With GGA-PBEsol, we obtain for Ti2WCu4Al (#11) (remark: without LO-TO splitting) a highest zone-center phonon frequency of 333 cm⁻¹.

With BLYP, we obtain for La5In3 (#140) a density of states within about 0.4 eV of the Fermi level of 1.272 states/eV per atom.

Calculations on Sn substituting for Pb (next to 5 S and 1 Se) in Pb4S3Se (Cmmm) (1 in 16) with r2SCAN+rVV10 yield a calculated widest gap near the Fermi level of 0.378 eV and a calculated gap between filled and empty levels of 0.378 eV.

With DFT-LDA, we obtain for a neutral V-on-Li antisite in LiVN2 (I-42d) (40-atom cell) (remark: doubtful: the moment doesn't fit the electron count, so bands are partly filled on this k-mesh) a net spin moment of the cell of 3.866 μB and a largest spin moment on one atom of 1.452 μB.

Calculations on CsH2N (#1) with HSE yield a calculated widest gap near the Fermi level of 3.133 eV and a calculated gap between filled and empty levels of 3.133 eV.

With GW (G0W0 from r2SCAN), we obtain for alpha-copper(II) orthovanadate (#2) a calculated widest gap near the Fermi level of 2.252 eV and a calculated gap between filled and empty levels of 2.252 eV. Experiment gives it a band gap of 2.18 eV (powder, diffuse reflectance).

With r²SCAN, we obtain for tin on the gallium site in Hf4GaC2Se (#187) (1 in 4) a lattice constant a of 3.362 Å, a lattice constant c of 13.24 Å, a mean distance from the doped site to its 6 nearest neighbours of 2.998 Å and a change in volume per atom of 0.936 %.

With N12, we obtain for a neutral palladium monovacancy (site 1 of 5) in Y3VPd12 (#123) (32-atom cell, from the pure elements) (remark: doubtful: it includes the strain energy of another functional's geometry) a formation energy of 2.00 eV.